Formula  Space group  Case  lab value  Theory  Remark  Result
wolframite-type ScNbO4  P2/c  Fe substituting for Nb, 1 in 4  ScNbO4 (P2/c): optical gap 4.8 eV (from a fit with excitons, not a Tauc plot, at room temperature, by diffuse reflectance, on a powder)  DFT-PBEsol  -  calculated largest spacing between adjacent energy levels near the Fermi level 1.028 eV; calculated energy of the lowest unoccupied state relative to the highest occupied state 1.028 eV
hexagonal mercuric oxide  -  substitutional iridium on the mercury site, 1 in 12  undoped HgO (montroydite, Pnma): band gap 1.9 eV  DFT-HSE06  -  calculated largest spacing between adjacent energy levels near the Fermi level 0.542 eV; calculated energy of the lowest unoccupied state relative to the highest occupied state 0.436 eV; total spin moment per cell 1 Bohr magnetons; largest on-site spin moment 0.595 Bohr magnetons
y-yttrium disilicate  -  -  -  rMS-RPBEl  -  calculated largest spacing between adjacent energy levels near the Fermi level 5.919 eV; calculated energy of the lowest unoccupied state relative to the highest occupied state 5.919 eV
triclinic AlGa₃InSb₅  P1  neutral aluminum on the gallium site (site 1 of 3), 30-atom cell  -  TM  -  calculated largest spacing between adjacent energy levels near the Fermi level 0.549 eV; calculated energy of the lowest unoccupied state relative to the highest occupied state 0.549 eV
triclinic Hg₅CdTe₆  P1  -  -  r²SCANh  -  calculated largest spacing between adjacent energy levels near the Fermi level 0.252 eV; calculated energy of the lowest unoccupied state relative to the highest occupied state 0.252 eV
Ba2LaTaO6  R-3  -  -  DD-RSH-CAM  -  calculated largest spacing between adjacent energy levels near the Fermi level 6.270 eV; calculated energy of the lowest unoccupied state relative to the highest occupied state 6.270 eV
monoclinic In₂KCsI₄  P2/m  -  -  DFT (LDA)  -  calculated largest spacing between adjacent energy levels near the Fermi level 2.230 eV; calculated energy of the lowest unoccupied state relative to the highest occupied state 2.230 eV
monoclinic WNiLaNaO₆  P2₁/m  -  -  DFT-HSE06  -  calculated largest spacing between adjacent energy levels near the Fermi level 4.403 eV; calculated energy of the lowest unoccupied state relative to the highest occupied state 4.403 eV; largest on-site spin moment 1.756 Bohr magnetons
Cs3Ag2Cl3Br2  Fmmm  I substituting for Cl (next to 6 Cs), 1 in 9  -  DFT-HSE06  -  calculated largest spacing between adjacent energy levels near the Fermi level 3.046 eV; calculated energy of the lowest unoccupied state relative to the highest occupied state 3.046 eV
orthorhombic CdMg₃O₄  Pmn2₁  substitutional copper on the cadmium site, 1 in 4  -  r²SCAN+D3(BJ)-ATM  -  calculated largest spacing between adjacent energy levels near the Fermi level 1.044 eV; calculated energy of the lowest unoccupied state relative to the highest occupied state 0.804 eV
BaP10  Cmc21  Cs substituting for Ba, 1 in 6  -  N12  -  calculated largest spacing between adjacent energy levels near the Fermi level 1.423 eV; calculated energy of the lowest unoccupied state relative to the highest occupied state 0.000 eV
zinc-blende cadmium selenide  -  substitutional tellurium on the cadmium site, 25% Te  undoped CdSe (sphalerite, F-43m): band gap 1.7 eV (300 K, direct)  rev-vdW-DF2  -  calculated largest spacing between adjacent energy levels near the Fermi level 0.361 eV; calculated energy of the lowest unoccupied state relative to the highest occupied state 0.361 eV
rhombohedral VInMg₂O₆  R3  -  -  r²SCANh  -  calculated largest spacing between adjacent energy levels near the Fermi level 3.001 eV; calculated energy of the lowest unoccupied state relative to the highest occupied state 3.001 eV
CuSiO3  Pmma  P substituting for Si, 25% P  undoped CuSiO3 (dehydrated dioptase, R-3): band gap 3.52 eV (powder, 300 K, UV-VIS reflectance)  HSE06+D3(BJ)  not the ground state; doubtful: the run may have ended in a false, metastable or unconverged electronic or spin state  calculated largest spacing between adjacent energy levels near the Fermi level 2.019 eV; calculated energy of the lowest unoccupied state relative to the highest occupied state 0.000 eV; largest on-site spin moment 0.587 Bohr magnetons
tetragonal SnZn₂GeAs₄  I4̄  substitutional lead on the tin site, 1 in 5  -  DFT-HSE06  -  calculated largest spacing between adjacent energy levels near the Fermi level 0.737 eV; calculated energy of the lowest unoccupied state relative to the highest occupied state 0.737 eV
fergusonite yttrium niobate  -  substitutional vanadium on the niobium site, 1 in 4  undoped YNbO4 (monoclinic fergusonite, C2/c): band gap 4.55 eV (powder, UV-vis diffuse reflectance)  DFT-r2SCAN  -  calculated largest spacing between adjacent energy levels near the Fermi level 3.320 eV; calculated energy of the lowest unoccupied state relative to the highest occupied state 3.320 eV